PBE gives half-Heusler TiNiGe (space group F-43m) a V/N of 15.2 Å³/atom.

PET-OMAD-S (machine-learned potential) predicts that Ba1 Cu1 O4 Sn1 (space group I4mm) (8 GPa) has a V/N of 12.7 Å³/atom.

PBEsol predicts that Y6ScAlN8 (space group P2/m) (+0.5% uniaxial strain along [100]) has a longest Sc–X distance (X = first-shell neighbor) of 2.329 Å and an average strain perpendicular to the loading direction of -0.115 %.

PBEsol gives CaCuO2 (space group P4/mmm) a V/N of 11.5 Å³/atom.

PBEsol predicts that orthorhombic tridymite (SiO<sub>2</sub>) (space group C222<sub>1</sub>) (+1.5% equibiaxial strain in (001)) has a longest Si–X distance (X = first-shell neighbor) of 1.621 Å and an ε<sub>zz</sub> (z normal to the (001) plane) of 0.132 %.

PET-MAD-S 1.6 (machine-learned potential) predicts that Ge3 Si1 Sn4 (space group P3m1) (-1.5% equibiaxial strain in (0001)) has a V/N of 28.1 Å³/atom.

PBE predicts that Ge3 Sn1 (space group P-6m2) (remark: doubtful) has a ⟨v<sub>F</sub>⟩ of 11.47 10⁵ m/s.

LDA gives Cl7 I1 Pb4 (space group Pm) (remark: doubtful) a unit-cell parameter c of 9.052 Å and an average of the 9 shortest interatomic distances from the Pb site of 3.105 Å.

PET-OMat-S (machine-learned potential) predicts that Pb1 Si5 (space group P-1) has a frequency of the lowest Γ-point optical mode (negative values denote imaginary frequencies) of 29.53 cm^-1.

GFN1-xTB (tight binding) gives α-Ti (space group P6<sub>3</sub>/mmc) (uniaxially strained by +1% along [1-100]) a V/N of 18.4 Å³/atom. In the lab, unstrained Ti (P63/mmc) shows a volume of 17.66 Å³/atom (diffraction).

HSE06@PBE predicts that defect chalcopyrite ZnGa<sub>2</sub>S<sub>4</sub> (space group I-4) (+2% equibiaxial strain in (001)) has a calculated smallest direct gap of 3.306 eV.

PBEsol gives Ca1 Mg1 O2 (space group R-3m) a unit cell dimension a of 3.184 Å, a unit-cell parameter c of 15.62 Å, a mass per unit volume of 3.500 g/cm3, a mean nearest-neighbour (NN) spacing of 2.219 Å, a minimum first-shell distance around O of 2.183 Å and a longest O–X distance (X = first-shell neighbor) of 2.327 Å.